When In2NAs [P3m1, #156] is calculated with CHGNet 0.3.0 (machine-learned potential) (remark: doubtful: it relaxed to a cell whose proportions differ from the given one's by over 8%; without LO-TO splitting), the top optical phonon is 272 cm⁻¹.
When double perovskite RuNiHo2O6 is calculated with PBE+U, the volume is 11.4 Å³ per atom.
Experiment gives unstrained ZrSiO4 (I41/amd) a band gap of 7.1 eV (estimate from synchrotron-excited luminescence spectra). We ran B3LYP on ZrSiO4 [F-43m, #216] (biaxial ε∥ = -0.5%, (110) plane) and found that its theoretical band gap is 6.66 eV.
Experiment gives Pt5Ga3 (Cmmm) a = 7.44, b = 8.031, c = 3.948 Å (diffraction, on the paper's own axes). When Pt5Ga3 [Cmmm] is calculated with DFT-PBE, the density is 16.07 g/cm³, the mean distance to the nearest neighbour is 2.636 Å, the lattice constant a is 7.572 Å, the lattice constant b is 8.074 Å, the lattice constant c is 4.004 Å and the mean distance from the Pt site to its 12 nearest neighbours is 2.803 Å.
We ran Tersoff (force field) on Ge7Si [P3m1, #156] (ε_[11-20] = -2.25%, uniaxial) and found that its energy relative to the unstrained cell is 5.087 meV/atom and its uniaxial stress, positive in tension is -3.223 GPa.
When Hf3SiO8 [Cmmm, #65] (Pmmn-type ordering) is calculated with DFT-PBEsol, the energy relative to the Immm order is -3.846 meV/atom.
When WIn6O12 [R-3, #148] (biaxial ε∥ = +1.5%, (0001) plane) is calculated with DFT-PBEsol, the strain normal to the (0001) plane is -1.273 %.
We ran DFT-PBEsol on AlTi4Si3 [I4/mmm, #139] and found that its volume is 14.3 Å³ per atom.
Experimentally, unstrained GaSe (R3m) has a band gap of 2.0 eV. We ran PBEsol0 on gamma-GaSe [R3m, #160] (biaxial ε∥ = -0.75%, (0001) plane) and found that its theoretical smallest direct gap is 2.283 eV.
As measured, GeO2 (P42/mnm) has an optical gap of 5.35 eV (rutile, direct-allowed transition). We ran GW (G0W0@PBE) on rutile GeO2 [P42/mnm] and found that its theoretical band gap is 3.05 eV.
When TiAl2PbO6 [R32, #155] is calculated with MACE-MPA-0 (machine-learned potential), the volume is 10.6 Å³ per atom.
When TaP [P63/mmc, #194] (P = 7.5 GPa) is calculated with DFT-PBE, the volume is 15.3 Å³ per atom.
We ran DFT (LDA) on Pb3MgS2Se2 [Cm, #8] and found that its hole mass (harmonic mean over directions) is 0.187 m_e.
When Nb is calculated with DFT-r2SCAN, the density of states within about 0.2 eV of the Fermi level is 1.449 states/eV per atom and the mean Fermi velocity is 5.845 10⁵ m/s.
When In2PAs [P-4m2, #115] ((001) biaxial strain, ε∥ = +2.4%, ε⊥ = 0) is calculated with GFN1-xTB (tight binding), the energy relative to the unstrained cell is 11.86 meV/atom and the mean in-plane stress, positive in tension is 2.749 GPa.
When AlCuCs2Cl6 [P4/mmm, #123] is calculated with DFT-PBE, the density of states within about 0.2 eV of the Fermi level is 0.106 states/eV per atom.
When Cu2NF [P-4m2, #115] (P = 10 GPa) is calculated with WC, the density of states within about 0.2 eV of the Fermi level is 0.305 states/eV per atom and the mean Fermi velocity is 3.645 10⁵ m/s.
We ran DFT (LDA) on SnCdP2 [R3m, #160] (ε_[1-100] = -1.6%, uniaxial) and found that its density of states within about 0.2 eV of the Fermi level is 0.138 states/eV per atom, its energy relative to the unstrained cell is 0.908 meV/atom and its uniaxial stress, positive in tension is -0.776 GPa.
Measurements on Si (Fd-3m) find a shear modulus of 64.1 GPa, a Young's modulus of 169 GPa (along cantilever length), a C11 of 167.4 GPa (diamond structure, elastic wave velocity), a C12 of 63.9 GPa (diamond, single crystal, pure) and a C44 of 79.2 GPa (293 K). When diamond cubic Si [Fd-3m] is calculated with DFT (LDA), the shear modulus (Hill average) is 62.93 GPa, the Young's modulus (Hill average) is 154.9 GPa, the elastic constant C11 is 159.8 GPa, the elastic constant C12 is 63.96 GPa and the elastic constant C44 is 75.50 GPa.
When GeSi5N8 [Pm, #6] is calculated with vdW-DF-C09, the theoretical band gap is 3.97 eV.
We ran GFN1-xTB (tight binding) on SnGe9Si6 [P3m1] (-0.5% uniaxial strain along [0001]) (remark: doubtful: so small a gap may close between the k-points) and found that its theoretical band gap is 0.04 eV.
When a sheet of CaCdCl4 is calculated with DFT-PBEsol, the ionization potential is 8.00 eV.
When Ga3In5Se8 [P3m1, #156] ([0001]–[1-100] shear strain: +3.6%) is calculated with rev-vdW-DF2, the energy relative to the unstrained cell is 0.998 meV/atom and the shear stress is 0.297 GPa.
When Sn3Ge2 [R-3m, #166] is calculated with rev-vdW-DF2 (remark: doubtful: it includes the strain energy of another functional's geometry), the energy of formation is 0.14 eV per atom.
We ran rev-vdW-DF2 on ZnPtO2 [P4/nmm, #129] ((001) biaxial strain, ε∥ = -2.25%, ε⊥ = 0) and found that its energy relative to the unstrained cell is 22.32 meV/atom and its mean in-plane stress, positive in tension is -13.12 GPa.
When 2H-SiC [P63mc, #186] (from an initial WZ structure) is calculated with SCAN (remark: doubtful: it includes the strain energy of another functional's geometry), the energy relative to the P3m1 structure is -889.9 meV/atom.
We ran Stillinger-Weber (force field) on a freestanding sheet of W2S3Se (biaxial in-plane strain ε = +2%) and found that its energy relative to the unstrained cell is 10.69 meV/atom and its mean in-plane stress, positive in tension is 2.818 N/m.
When NiPtFe [P3m1, #156] (biaxial ε∥ = +1%, (0001) plane) is calculated with DFT (LDA), the net moment is 1.23 μB per atom.
When minrecordite ZnCaC2O6 is calculated with r2SCAN+D3(BJ)-ATM, the volume is 10.6 Å³ per atom.
As measured, InAs (F-43m) has a longitudinal speed of sound of 4.2 km/s, a transverse speed of sound of 2.35 km/s and a Debye temperature of 249 K (bulk value). As measured, InAs (sphalerite, F-43m) has a Vickers hardness of 3.3 GPa. We ran PBEsol+D3(BJ) on InAs [Pa-3, #205] and found that its Vickers hardness (empirical estimate) is 3.973 GPa, its longitudinal speed of sound in a polycrystal is 3.917 km/s, its transverse speed of sound in a polycrystal is 2.050 km/s and its elastic Debye temperature is 233.0 K.
When HfTiTaN3 [P3m1] is calculated with DFT-PBEsol, the density of states within about 0.2 eV of the Fermi level is 0.388 states/eV per atom.
As measured, HfO2 (P21/c) has a volume of 11.53 Å³/atom (diffraction). We ran DFT-PBE on tetragonal HfO2 and found that its volume is 11.4 Å³ per atom.